ZrMoN (P4/nmm); r2SCAN meta-GGA; volume 13.5 Å^3/atom
SrPdF6 (R-3); r2SCAN meta-GGA; volume 15.2 Å^3/atom
Cr2MnS4 (C2/m); r2SCAN meta-GGA; volume 17.4 Å^3/atom [expt.: Cr2MnS4 (Fd-3m): volume = 18.45 Å³/atom (diffraction)]
CuAg2F6 (P21/c); r2SCAN meta-GGA; volume 13.6 Å^3/atom
MgTeO4 (P2/c); r2SCAN meta-GGA; volume 11.0 Å^3/atom
DyLiRb2Br6 (Fm-3m); r2SCAN+rVV10; volume 31.9 Å^3/atom [expt.: DyLiRb2Br6 (I4/mmm): volume = 32.70 Å³/atom (diffraction)]
NbNaSe2 (P63/mmc); r2SCAN meta-GGA; volume 20.4 Å^3/atom [expt.: volume = 20.10 Å³/atom (diffraction)]
TiCuF6 (P-1); r2SCAN meta-GGA; volume 12.6 Å^3/atom
RhPdO2 delafossite; r2SCAN meta-GGA; volume 12.0 Å^3/atom
LiNd2IrO6 (P21/c); r2SCAN meta-GGA; volume 12.0 Å^3/atom [expt.: volume = 12.01 Å³/atom (diffraction)]
LiU3O8 (Amm2); r2SCAN+U; volume 14.3 Å^3/atom
Li2SiO3 (Cmc21); r2SCAN meta-GGA; volume 9.8 Å^3/atom [expt.: volume = 9.84 Å³/atom (diffraction)]
GaAgBaF6 (P312); r2SCAN meta-GGA; volume 16.9 Å^3/atom
NaZr2TiF11 (C2/m); r2SCAN+U; volume 14.8 Å^3/atom
Sn2Sb2Te5 (P-3m1); r2SCAN+rVV10; volume 32.3 Å^3/atom
CoFe2Ge (F-43m); r2SCAN meta-GGA; volume 11.5 Å^3/atom
Bi6Ca4O13 (Amm2); r2SCAN meta-GGA; volume 16.3 Å^3/atom
ZrSc4N4 (I4/m); r2SCAN meta-GGA; volume 12.9 Å^3/atom
Al2CuSi2O7F2 (Pnma); r2SCAN meta-GGA; volume 10.6 Å^3/atom
MoW2Te6 (P-6m2); r2SCAN+rVV10; volume 26.6 Å^3/atom
chrysoberyl (Al2BeO4); r2SCAN meta-GGA; volume 8.1 Å^3/atom [expt.: volume = 8.16 Å³/atom (diffraction)]
Ba2SiTe2S2 (P21/m); r2SCAN+rVV10; volume 31.4 Å^3/atom
IrCr3N (Pm-3m); r2SCAN meta-GGA; volume 11.7 Å^3/atom
CdHgSe2 (P3m1); r2SCAN+rVV10; volume 28.7 Å^3/atom